Computed values

| crystal | space group | system | lab value | functional | remark | result |
|---|---|---|---|---|---|---|
| scandium arsenide | P6$_{3}$/mmc | started as NiAs type | - | GGA-PBEsol | - | density 4.866 g/cm³; mean distance to the nearest neighbour 2.737 Å; lattice constant a 3.800 Å; lattice constant c 6.542 Å; shortest distance from Sc to another atom 2.737 Å |
| β-germanium(IV) nitride | P6$_{3}$/m | - | - | HSE | - | theoretical band gap 3.46 eV |
| WCrO$_{6}$ | - | free-standing 2D crystal | - | SCAN | - | theoretical band gap 1.05 eV |
| delta′-dititanium nitride | - | -0.5% biaxial strain in the (100) plane | - | GFN1-xTB (tight binding) | - | energy relative to the unstrained cell 0.144 meV/atom; mean in-plane stress, positive in tension -0.864 GPa |
| ordered Ge$_{2.5}$Si$_{0.5}$N$_{4}$ | R-3m | -2% biaxial strain in the (10-10) plane | - | GGA-PBEsol | - | lattice constant c 13.81 Å; density 6.373 g/cm³; mean distance to the nearest neighbour 1.885 Å; shortest distance from Ge to its first shell of neighbours 1.840 Å; longest distance from Ge to its first shell of neighbours 1.989 Å; strain normal to the (10-10) plane 0.977 % |
| InSbNAs | P3m1 | on the lattice of InGaNAs | - | r²SCAN | - | theoretical band gap 0.00 eV |
| LiBiMoO$_{6}$ | Imma | - | - | PET-MAD-S 1.6+D3(BJ) (machine-learned potential) | - | volume 15.7 Å³/atom |
| TaWS$_{2}$Se$_{2}$ | P3m1 | +2.4% uniaxial strain along [1-100], other dimensions held | - | DFT-LDA | doubtful: the average over energy may be far from the value at the Fermi level itself, and can even change the other way | density of states within about 0.4 eV of the Fermi level 0.353 states/eV per atom |
| Li2RhPtGa4 | R-3m | +1% biaxial strain in the (0001) plane | - | GGA-PBE | - | volume 14.7 Å³/atom |
| natroxalate (NaCO2) | - | +0.5% uniaxial strain along [010] | - | HSE06@PBE | - | theoretical band gap 5.20 eV |
| Ni$_{3}$Au$_{3}$Sn$_{2}$ | Pm | - | - | SCAN | - | density of states within about 0.2 eV of the Fermi level 0.487 states/eV per atom |
| Cr$_{3}$Se$_{4}$ | C2/m | on the lattice of Cr3Te4 | - | LAK | - | density of states within about 0.2 eV of the Fermi level 0.295 states/eV per atom; spin polarisation near the Fermi level 100 %; largest spin moment on one atom 3.764 μB |
| wurtzite indium(III) arsenide | - | +1.5% shear strain between [1-100] and [11-20] | InAs (P63mc): highest zone-centre phonon 217.2 cm⁻¹ (nanostructure, 78 K, Raman scattering) | PET-MAD-S 1.6 (machine-learned potential) | without LO-TO splitting | highest zone-center phonon frequency 210 cm-1 |
| HfTiS4 | Cmmm | +1.5% biaxial strain in the (001) plane | - | PET-OMAD-S (machine-learned potential) | - | energy relative to the unstrained cell 4.065 meV/atom; mean in-plane stress, positive in tension 2.085 GPa |
| L12 Ni3Fe | Pm-3m | - | saturation moment per atom 1.22 μB (single crystal, 300 K, atomically ordered, volume magnetization) | DFT-LDA | - | net magnetic moment 1.15 μB/atom |
| Ti3PtSi4 | Pm | - | - | GGA-PBEsol | - | volume 14.5 Å³/atom |
| HfTiCN | P4/mmm | - | - | MS2 | - | density of states within about 0.2 eV of the Fermi level 0.269 states/eV per atom; mean Fermi velocity 7.275 10⁵ m/s |
| VMoSSe3 | P3m1 | -2% biaxial strain in the (0001) plane | - | PBE+D3(BJ) | - | volume 18.2 Å³/atom |
| Sn$_{2}$Pb$_{7}$Si | R3m | - | - | MACE-MPA-0 (machine-learned potential) | - | shear modulus (Hill average) 7.23 GPa; Young's modulus (Hill average) 20.09 GPa; elastic constant C11 41.31 GPa; elastic constant C12 25.48 GPa; elastic constant C13 24.02 GPa; elastic constant C33 42.44 GPa |
| AuCuSn$_{2}$ | P-31m | - | - | GGA-PBE | doubtful: it includes the strain energy of another functional's geometry | formation energy -0.09 eV/atom |
| AuInPtSn | F-43m | - | - | MACE-MPA-0 (machine-learned potential) | - | formation energy -0.16 eV/atom |
| AuAg$_{2}$CuIn$_{12}$ | Pmm2 | +1.6% biaxial strain in the (100) plane, other dimensions held | - | r²SCAN | doubtful | energy relative to the unstrained cell 3.649 meV/atom |
| magnesium metatitanate | P4mm | - | - | SevenNet-0 (machine-learned potential) | - | lowest optical phonon at the zone centre (negative if imaginary) 51.00 cm⁻¹ |
| TaVNb$_{2}$O$_{10}$ | Cm | - | - | r²SCAN | doubtful: the cells may differ in a second way, such as a distortion that only some of them made, so their differences needn't come from the stated change | theoretical smallest direct gap 1.571 eV |